Simulation summary

formula, symmetry, system, functional, remark, result, measured
In2TeS, Pmn21, -, r2SCAN meta-GGA, doubtful: it relaxed to a cell whose proportions differ from the given one's by over 8%, E_f -0.52 eV/atom, -
La2CrAl3, P63/mmc, -, MACE-MPA-0 (machine-learned potential), -, E_f -0.28 eV/atom, -
intermetallic Pd2AgZn6, "P-62m, no. 189", "(10-10) facet, 12.8 Å film", GGA-PBEsol, -, theoretical bandgap 0.00 eV, -
cesium strontium fluoride (CsSrF3), "P4/mbm, no. 127", "V_Sr^{×}, 30-atom cell, from the pure elements", r2SCAN meta-GGA, -, formation energy E_f 14.17 eV, -
titanium molybdenum tantalum silicide (TiMo2TaSi4), "Pmm2, no. 25", "W_Mo (next to 2 Mo, 6 Si and 4 Ta), 1 in 8", HISS, -, DOS within ~0.4 eV of E_F 0.331 states/eV per atom, -
intermetallic NiAu4, "I4/m, no. 87", "(110) facet, 8.9 Å film", GGA-PBEsol, -, surface formation energy 1.41 J/m2, -
intermetallic Y6RuIn2, "P31m, no. 157", "Cd_In, 1 in 6", GGA-PBEsol, -, DOS within ~0.4 eV of E_F 1.229 states/eV per atom, -
Ga3NPSb, "Imm2, no. 44", -, PET-MAD-S 1.6 (machine-learned potential), -, lowest ω_opt(Γ) (< 0 if imaginary) 58.64 cm^-1, -
GaAlBAs3, "Imm2, no. 44", "V_As^{×} (next to 2 Al and 2 Ga), 54-atom cell", r2SCAN meta-GGA, -, theoretical largest gap near E_F 0.280 eV; theoretical highest occupied to lowest unoccupied eigenvalue gap 0.000 eV, -
scandium indium aluminum nitride (Sc2InAl3N6), "Pmm2, no. 25", "Cd_Al (site 3 of 3), 1 in 12", GGA-PBEsol, -, substitutional energy 5.50 eV, -
trirutile ZnTa2O6, -, "Ru_Ta, 1 in 8", OFR2, -, M_tot per cell 3.002 Bohr magnetons; largest on-site spin moment 1.889 Bohr magnetons, -
intermetallic MoIr4Cu3Al4, "C2, no. 5", "(100) facet, 4.1 Å film", HSE06 hybrid DFT, -, WF 4.59 eV, -
cesium lithium bromide (CsLi2Br3), "P-4m2, no. 115", "Te_Br (4-fold site), 1 in 24", r2SCAN meta-GGA, -, theoretical largest gap near E_F 3.261 eV; theoretical highest occupied to lowest unoccupied eigenvalue gap 0.803 eV, -
calcium copper antimonide (CaCuSb), "P6_3/mmc, no. 194", -, r2SCAN meta-GGA, -, a-axis lattice constant 4.438 Å; cell length c 8.254 Å, "a = 4.44, c = 8.14 Å (single crystal, single-crystal X-ray photographs)"
rhombohedral BaTiO3, "R3m, no. 160", "Ca_Ba, 1 in 9", GGA-PBEsol, -, theoretical largest gap near E_F 2.303 eV; theoretical highest occupied to lowest unoccupied eigenvalue gap 2.303 eV, BaTiO3 (P4mm): band gap = 3.3 eV (n-type)
intermetallic TiV2Co9, "P4/mmm, no. 123", "Nb_V, 1 in 8", GGA-PBEsol, -, substitutional energy 0.21 eV, -
lithium osmium chloride (Li2OsCl6), "R-3, no. 148", "nanosheet, 1 layer", DFT-LDA, -, theoretical bandgap 0.00 eV, -
RbMgRhCl6, P312, "(11-20) surface, 12.5 Å film", HSE06 hybrid DFT, -, theoretical bandgap 2.61 eV, -
two-layer pseudowollastonite (CaSiO3), -, "vanadium substituting for Si (site 1 of 2), 1 in 6", r²SCAN+rVV10, -, substitutional energy 1.85 eV, -
Zr3Fe2Rh, -, "(110) film, about 9 Å thick ({110} on the underlying cubic axes), with Ni for the outermost Fe", GGA-PBEsol, -, DOS within ~0.2 eV of E_F 0.770 states/eV per atom; spin polarisation near the Fermi level 14.64 %; largest on-site spin moment 0.787 Bohr magnetons, -
intermetallic IrPdCuGa, "F-43m, no. 216", "(110) facet, 6.3 Å film", GGA-PBEsol, -, DOS within ~0.2 eV of E_F 0.817 states/eV per atom, -
zirconium tantalum telluride (Zr3TaTe8), "R-3m, no. 166", "V_Te^{×} (next to 3 Zr), 24-atom cell, from the pure elements", PET-OMat-S (machine-learned potential), doubtful: it includes the strain energy of another functional's geometry, formation energy E_f 2.60 eV, -
cadmium tin telluride (CdSn4Te5), "I4, no. 79", -, GGA-PBEsol, -, volume per atom 30.2 Å3/atom, -
Ir3Co, P-6m2, "(11-20) surface, 8.1 Å film", r2SCAN meta-GGA, doubtful, surface formation energy 2.95 J/m2, -